[DFT (PBEsol)] Y3LiAg2Mg3 (Amm2): atomic volume = 23.3 Å^3/atom
[GFN1-xTB (tight binding)] PbSn2Si5 (Pm), (001) in-plane biaxial strain of +2.4%: atomic volume = 27.3 Å^3/atom
[DFT (PBEsol)] BaGe2P2 (I4/mmm): atomic volume = 23.1 Å^3/atom [measured: BaGe2P2 (P42mc): volume = 24.66 Å³/atom (diffraction)]
[RPBE] MoW3O12 (I4mm), under 6 GPa: atomic volume = 14.1 Å^3/atom
[DFT (PBEsol)] Bi3Sb (R3m), (0001) in-plane biaxial strain of +1.5%: atomic volume = 33.8 Å^3/atom
[DFT (PBE)] tungsten monophosphide (P-6m2): atomic volume = 14.7 Å^3/atom [measured: WP (Pnma): volume = 14.39 Å³/atom (diffraction)]
[MACE-MPA-0 (machine-learned potential)] ZrHfN (Cmmm), (100) in-plane biaxial strain of -2.4%: atomic volume = 15.4 Å^3/atom
[DFT (PBE)] Bi2Sn3 (P-3m1): atomic volume = 34.0 Å^3/atom
[PET-MAD-S 1.6 (machine-learned potential)] ZnAu5Pt6 (P-6m2): atomic volume = 16.2 Å^3/atom
[MACE-MPA-0 (machine-learned potential)] WVO4 (Cmmm) (remark: not the ground state; doubtful: it relaxed to a cell whose proportions differ from the given one's by over 8%): atomic volume = 11.5 Å^3/atom
[DFT (PBEsol)] Co4MoTa (P-6m2): atomic volume = 11.9 Å^3/atom
[optB88-vdW] GeSiC2 (R3m), (11-20) in-plane biaxial strain of -0.5%: atomic volume = 11.3 Å^3/atom
[PET-OMat-S (machine-learned potential)] brannerite-type manganese(II) metavanadate, (010) in-plane biaxial strain of -1%: atomic volume = 11.7 Å^3/atom [measured: unstrained MnV2O6 (C2/m): volume = 11.39 Å³/atom (diffraction)]
[MACE-MPA-0 (machine-learned potential)] GaAl3O6 (R3): atomic volume = 9.0 Å^3/atom
[MACE-MPA-0 (machine-learned potential)] CoLiF4 (P2_1/c), [100] axis strained uniaxially by +1% (remark: not the ground state): atomic volume = 11.8 Å^3/atom [measured: unstrained CoLiF4 (P21/c): volume = 10.61 Å³/atom (diffraction)]
[DFT (PBE)] GaAlSb2 (P-4m2): atomic volume = 30.1 Å^3/atom